Computed values

Q: What does MACE-MPA-0 (machine-learned potential) give for W2RuCuAl8 (P312, trigonal)?
A: The elastic modulus C44 is 67.46 GPa and the Poisson's ratio (Voigt–Reuss–Hill average) is 0.332.

Q: What does r2SCAN give for cubic cesium calcium bromide (+1% uniaxial strain along [001], other dimensions held)?
A: The mean NN distance is 3.099 Å, the min. Ca–1NN distance is 2.856 Å and the longest Ca bond length in the first coordination shell is 2.885 Å.

Q: What does MACE-MPA-0 (machine-learned potential) give for SrCaSc2Sb2O2 (Pmm2, orthorhombic) (remark: without LO-TO splitting)?
A: The maximum zone-center phonon frequency (no LO-TO splitting) is 440 cm⁻¹.

Q: What does MS-B86bl give for CaCo2As2 (P-3m1, trigonal)?
A: The formation energy from the elements is -0.46 eV/atom.

Q: What does TASK give for BeSeO4 (I-4)?
A: The electron effective mass m* is 1.10 mₑ.

Q: What does r2SCAN give for Y2NiZnC (P4/mmm, tetragonal)?
A: The cell volume per atom is 18.1 Å^3/atom.

Q: What does HSE06 give for Cd3Zn3S2Te4 (Cm, monoclinic) (+0.5% biaxial strain in the (001) plane)?
A: The longest S bond length in the first coordination shell is 2.665 Å and the (001) out-of-plane strain is -0.330 %.

Task: estimate the HSE06 result for Ag2CdSiSe3Te (Cm, monoclinic) (+1.5% biaxial strain in the (100) plane) (remark: without LO-TO splitting).
Answer: maximum zone-center phonon frequency (no LO-TO splitting) 401 cm⁻¹

Q: What does LDA give for Pb3ZnSe3Te (R3m)?
A: The calculated minimum direct band gap is 0.613 eV.

As measured, unstrained SiC (3C, F-43m) has a smallest direct gap of 5.8 eV (X5v-X1c critical point transition, assigned with band calculation, reflectivity).
Task: estimate the LDA result for 8H-SiC (P63mc) (+1.5% uniaxial strain along [0001]).
Answer: calculated minimum direct band gap 2.810 eV

Task: estimate the vdW-DF2 result for Hf2SnSSe5 (Cm, monoclinic) (+1% uniaxial strain along [010]).
Answer: lowest optical phonon frequency at Γ (imaginary shown as negative) 31.78 cm⁻¹

Task: estimate the PET-MAD-S 1.6 (machine-learned potential) result for ordered AlAs0.25Sb0.75 (P-4m2, tetragonal) (+2% uniaxial strain along [100], other dimensions held).
Answer: E(ε) − E(0) 3.347 meV atom⁻¹ and uniaxial normal stress (compression negative) 1.927 GPa

Q: What does B3LYP give for ordered Mg0.8Zn0.2O (Immm, orthorhombic) (at 6 GPa)?
A: The calculated band-gap energy is 5.85 eV.

Task: estimate the r2SCAN result for Rb2OsO2F4 (C2/m) (remark: doubtful).
Answer: electron effective mass m* 4.59 mₑ

Q: What does B1WC give for Mg2CdZnSe4 (R3m, rhombohedral)?
A: The calculated band-gap energy is 1.15 eV.

As measured, SnS2 (P-3m1) has a highest zone-centre phonon of 339 cm⁻¹ (single crystal, room-temperature far-infrared reflectivity).
Q: What does r2SCAN give for SnS2 (tin disulfide) (Fd-3m, cubic) (remark: without LO-TO splitting)?
A: The maximum zone-center phonon frequency (no LO-TO splitting) is 322 cm⁻¹.

Q: What does r2SCANh give for CaO2 (C2/c) (-1.5% biaxial strain in the (001) plane)?
A: The calculated band-gap energy is 4.68 eV.

Task: estimate the revPBE0 result for Sr6SiGeO2 (Imm2, orthorhombic) (at 1.5 GPa).
Answer: calculated band-gap energy 1.25 eV

Task: estimate the PBEsol result for NiCu2 (I4/mmm, tetragonal).
Answer: ρλ figure of merit for basal-plane transport 6.108 10⁻¹⁶ Ω m² and ρλ along the c-axis 8.443 10⁻¹⁶ Ω m²

Q: What does r2SCAN give for Cd2Mg4S5O (Cm, monoclinic)?
A: The calculated band-gap energy is 1.80 eV.

Q: What does r2SCAN give for Ti3VCN3 (Pmm2)?
A: The density of states within about 0.2 eV of the Fermi energy is 0.430 states/eV per atom.

Q: What does HSE06 give for Zr2NiGe (P21/m, monoclinic) (remark: without LO-TO splitting)?
A: The maximum zone-center phonon frequency (no LO-TO splitting) is 243 cm⁻¹.

Task: estimate the SCAN result for Ni2AuSi (P4/mmm).
Answer: density of states within about 0.2 eV of the Fermi energy 0.673 states/eV per atom and average Fermi velocity 3.443 10⁵ m/s

Q: What does PBEsol give for LiSr2CuO4 (P4/mmm, tetragonal)?
A: The lowest optical phonon frequency at Γ (imaginary shown as negative) is 111.2 cm⁻¹, the lattice thermal conductivity at 300 K, averaged over x, y and z is 6.219 W/mK, the κ_lat ⊥ c at 300 K is 5.696 W/mK, the lattice thermal conductivity κL along c at 300 K is 7.263 W/mK and the direction-averaged lattice contribution to the thermal conductivity at 300 K with every element isotopically pure is 6.276 W/mK.

Experimentally, unstrained CaO (Fm-3m) has a static permittivity of 11.8 (ceramic, at 1 MHz).
Q: What does N12 give for CaO (calcium oxide) (-1.6% biaxial strain in the (111) plane)?
A: The low-frequency dielectric constant is 15.2.

Task: estimate the r2SCAN result for Y4Sc (I4/m, tetragonal).
Answer: formation energy from the elements 0.07 eV/atom

Q: What does PBEsol give for MgZrAg (P63/mmc)?
A: The bulk elastic modulus is 87 GPa.

Task: estimate the CHGNet 0.3.0 (machine-learned potential) result for A15 V3Pt (remark: without LO-TO splitting).
Answer: maximum zone-center phonon frequency (no LO-TO splitting) 143 cm⁻¹

Experiment gives Ni3Al (Pm-3m) a net moment of 0.0563 μB/atom (at a low temperature).
Q: What does PBEsol give for gamma′-Ni3Al (Pm-3m)?
A: The magnetization M is 0.18 Bohr magnetons per atom.

Task: estimate the PBEsol result for Mn3SnGe2 (P6/mmm).
Answer: magnetization M 0.94 Bohr magnetons per atom

Q: What does HSEsol give for ordered BaMg1.5Zn0.5 (R-3m, rhombohedral)?
A: The cell volume per atom is 31.1 Å^3/atom.

Task: estimate the r2SCAN result for CdBe3STe3 (R3m).
Answer: lowest optical phonon frequency at Γ (imaginary shown as negative) 71.04 cm⁻¹